Computed values

CdAlS2Cl in P2/m by DFT (r2SCAN) → hole conductivity effective mass (directional harmonic mean) 0.802 mₑ
ilmenite-type MgGeO<sub>3</sub> by DFT-PBE → lowest zone-center optical phonon frequency (negative if imaginary) 188.0 cm^-1
wurtzite BeSe by GFN1-xTB (tight binding) → cell volume per atom 17.0 Å^3/atom
CdI2-type MgI<sub>2</sub> in P-3m1 by GW (G0W0 from PBE) → calculated E<sub>g</sub>^dir 5.287 eV
Hf<sub>4</sub>SeS<sub>3</sub>Te<sub>4</sub>, 2D sheet by DFT-PBE → electronic DOS in a window of about ±0.2 eV centered on the Fermi energy 0.183 states/eV per atom
Ti<sub>2</sub>PbSrO<sub>6</sub> in I4mm, -2.25% [001] uniaxial strain, lateral dimensions fixed by MACE-MPA-0 (machine-learned potential) → E(ε) − E(0) 2.070 meV per atom, uniaxial tensile stress (negative in compression) -2.611 GPa
Ni<sub>2</sub>Pt<sub>3</sub>Fe<sub>5</sub> in P4/mmm, uniaxial [100] strain of +1.5% by DFT-PBE → electronic DOS in a window of about ±0.2 eV centered on the Fermi energy 0.712 states/eV per atom, DOS spin polarization near E<sub>F</sub> -53.53 %, maximum atom-resolved spin moment 2.924 Bohr magnetons
MnAlSr<sub>2</sub>O<sub>5</sub>F in Pmmm by MACE-MPA-0 (machine-learned potential) (remark: not the ground state) → G<sub>H</sub> 95.99 GPa, polycrystalline Young's modulus (Hill) 231.9 GPa, Poisson's ratio from the Hill-averaged bulk and shear moduli 0.208, isotropic aggregate V<sub>P</sub> 7.124 km/s, aggregate shear-wave velocity V<sub>S</sub> 4.326 km/s, Debye temperature from elastic constants 629.9 K
Au<sub>5</sub>Sr in P6/mmm, uniaxial [0001] strain of +1.5% by DFT-PBE → unit cell dimension a 5.662 angstrom, unit-cell parameter c 4.751 angstrom, density 13.50 g/cm³, average nearest-neighbor distance ⟨d<sub>NN</sub>⟩ 2.921 angstrom, minimum first-shell coordination distance d<sub>min</sub> of Sr 3.269 angstrom, longest Sr bond length in the first coordination shell 3.695 angstrom; vs experimental value: unstrained Au5Sr (P6/mmm): a = 5.627, c = 4.616 Å (diffraction)
Si<sub>7</sub>C in P-43m by MS2 (remark: doubtful: the gap is so narrow that the bands may be crossed or inverted) → calculated E<sub>g</sub>^dir 0.367 eV
In5Al3N8 in P1 by mBJ (remark: doubtful: the cells may differ in a second way, such as a distortion that only some of them made, so their differences needn't come from the stated change) → calculated VBM–CBM gap 1.78 eV
cubic perovskite TiBaO<sub>3</sub>, (001) plane strained biaxially by +1.2% by rigid-ion Morse (force field) → cell volume per atom 13.0 Å^3/atom; vs experimental value: unstrained TiBaO3 (Pm-3m): volume = 12.89 Å³/atom (diffraction)
TiZr<sub>2</sub>HfO<sub>8</sub> in Pm, (010) plane strained biaxially by -0.5% by DFT-PBE → cell volume per atom 11.4 Å^3/atom
NiGe in Pm-3m by DFT-PBE → bulk modulus B 134 GPa
TaNbCN in Cm, -1.2% uniaxial strain along [100] by optB88-vdW → cell volume per atom 11.2 Å^3/atom
Ni<sub>4</sub>PtFe<sub>5</sub> in P4/mmm, sheared by +3.6% between the [100] and [001] axes by DFT-PBEsol → electronic DOS in a window of about ±0.2 eV centered on the Fermi energy 0.655 states/eV per atom, DOS spin polarization near E<sub>F</sub> -44.36 %, maximum atom-resolved spin moment 2.633 Bohr magnetons, E(ε) − E(0) 6.469 meV per atom, shear stress 5.031 GPa
CoNiSr<sub>2</sub>O<sub>6</sub> in P4/mmm, (100) plane strained biaxially by -3.6% by DFT-PBEsol → unit-cell parameter c 3.686 angstrom, density 6.228 g/cm³, average nearest-neighbor distance ⟨d<sub>NN</sub>⟩ 1.996 angstrom, minimum first-shell coordination distance d<sub>min</sub> of Ni 1.843 angstrom, longest Ni bond length in the first coordination shell 1.890 angstrom, strain along the (100) plane normal 3.225 %
Zn<sub>2</sub>PI in P3m1 by MACE-MPA-0+D3(BJ) (machine-learned potential) → G<sub>H</sub> 9.56 GPa, polycrystalline Young's modulus (Hill) 26.54 GPa, C11 85.74 GPa, C12 47.68 GPa, C13 13.61 GPa, C33 55.56 GPa
H4NF in P63mc by revPBE+D3(BJ) → bulk modulus B 33 GPa
Al<sub>8</sub>Co<sub>4</sub>Zr in I4/mmm by SevenNet-0 (machine-learned potential) → C44 35.40 GPa
PbSiGe<sub>2</sub> in P3m1, biaxially strained by -3% in the (11-20) plane, cell otherwise fixed by MACE-MPA-0 (machine-learned potential) → E(ε) − E(0) 21.99 meV per atom, mean biaxial stress (tension positive) -4.822 GPa
AlGaNAs in P3m1, biaxially strained by +2% in the (0001) plane, cell otherwise fixed by DFT-PBEsol → lowest zone-center optical phonon frequency (negative if imaginary) 84.12 cm^-1
perovskite-type NbRbO<sub>3</sub> in Amm2 by hybrid DFT (HSE06) → calculated E<sub>g</sub>^dir 4.598 eV
Ta<sub>2</sub>O<sub>5</sub> in Cmmm by LAK → hole conductivity effective mass (directional harmonic mean) 2.101 mₑ